Simulation summary

SevenNet-0 (machine-learned potential) predicts that Ni2CoW (Pmmm, #47) (remark: not the ground state) has a V/N of 12 Å³/atom.
HSE06@PBE predicts that a freestanding sheet of ordered W0.75Mo0.25S2 has an E_vac − E_VBM of 5.9 eV.
PBE gives Al3InSc2N6 (Amm2, #38) (biaxial ε∥ = +1%, (001) plane) (remark: doubtful) a d_max from Al to its first coordination shell of 2.221 Å.
LDA predicts that AlBNAs (P-6m2) has a second-order elastic constant C13 of 6.26 GPa, a second-order elastic constant C33 of 34.34 GPa and a second-order elastic constant C44 of 9.49 GPa.
PBEsol gives ordered Hf0.5Ti0.5O2 (C2/m, #12) a heat of formation of -3.3 eV per atom. When HfTiO4 (orthorhombic alpha-PbO2 type, disordered, Pbcn) is measured, the formation enthalpy is -2034 kJ/mol (powder, 298 K, oxide-melt solution calorimetry with tabulated oxide enthalpies).
PBE predicts that Ga6Fe6Sm (Immm, #71) has a lattice parameter along the a axis of 5.041 Å, a unit-cell edge length b of 8.558 Å and a c lattice constant of 8.687 Å.
r2SCAN+rVV10 predicts that La2ScAl3O9 (P-3m1) has a harmonic average of the effective mass of holes over crystal directions of 0.800 mₑ.
PBE gives HfSiC2 (P3m1, #156) (remark: doubtful) a static dielectric constant κ of 17.
r2SCAN predicts that K2TaNbO6 (Fm-3m) has a theoretical E_gap of 2.2 eV. As measured, KTa0.5Nb0.5O3 (alloy) has a band gap of 3.6 eV.
PBE gives PbSi2Ge3 (C222) (+3% biaxial strain in the (010) plane, other dimensions held) a near-Fermi-level density of states (DOS, window half-width ≈ 0.4 eV) of 0.108 states/eV per atom, an E(ε) − E(0) of 16.39 meV per atom and a half-trace of the in-plane stress tensor (compression negative) of 3.325 GPa.
optB88-vdW predicts that SnO (Pmn2_1, #31) has a V/N of 20 Å³/atom. Measurements on SnO (P4/nmm) find a volume of 17.46 Å³/atom (diffraction).
PBE gives In6Fe6Ta (P6/mmm, #191) a heat of formation of 0.2 eV per atom.
PBE predicts that rock-salt PbTe (Fm-3m) (+2.4% uniaxial strain along [001], other dimensions held) has a frequency of the lowest Γ-point optical mode (negative values denote imaginary frequencies) of -39.79 1/cm.
PBEsol gives O3-VNaS2 a V/N of 17 Å³/atom. Measurements on VNaS2 (R3m) find a volume of 16.98 Å³/atom (diffraction).
HSE06+D3(BJ) gives ZnSe (P4/nmm) (+3% biaxial strain in the (001) plane, other dimensions held) a theoretical E_gap of 2.3 eV. In the lab, unstrained ZnSe (zincblende, F-43m) shows a band gap of 2.7 eV (298 K).
PET-OMat-S (machine-learned potential) predicts that ordered Sn0.125Ge0.125Si0.75 (P-42m, #111) (remark: without LO-TO splitting) has a highest phonon wavenumber at q = 0 (without LO–TO splitting) of 461 1/cm.
PBEsol predicts that AlIn2Sb2As (P3m1, #156) has a V/N of 31 Å³/atom.
PBE predicts that alpha-Co (biaxial ε∥ = -4.5%, (0001) plane) (remark: without LO-TO splitting) has a highest phonon wavenumber at q = 0 (without LO–TO splitting) of 233 1/cm.
MACE-MPA-0 (machine-learned potential) gives Ga2NP (P3m1, #156) a second-order elastic constant C44 of 31.32 GPa.
HSE06@PBE predicts that Ge5Si7 (Cm, #8) has a theoretical smallest direct gap of 1.218 eV.
WC predicts that SrCsBr3 (Cm, #8) (remark: doubtful) has a harmonic average of the effective mass of holes over crystal directions of 1.689 mₑ.
PBE+D3(BJ) gives GaIn2Lu (P4/mmm, #123) (uniaxial strain ∥ [100]: +1.6%) a V/N of 22 Å³/atom.
PW91 predicts that ordered ZnS0.5Se0.5 (R3m, #160) (uniaxial strain ∥ [0001]: +2.4%, transverse dimensions constant) has an E(ε) − E(0) of 4.454 meV per atom and a σ (uniaxial, tension positive) of 2.762 GPa.
MACE-MPA-0 (machine-learned potential) gives 4H-SiC (P63mc) (+0.8% uniaxial strain along [1-100]) an E(ε) − E(0) of 0.866 meV per atom and a σ (uniaxial, tension positive) of 3.294 GPa.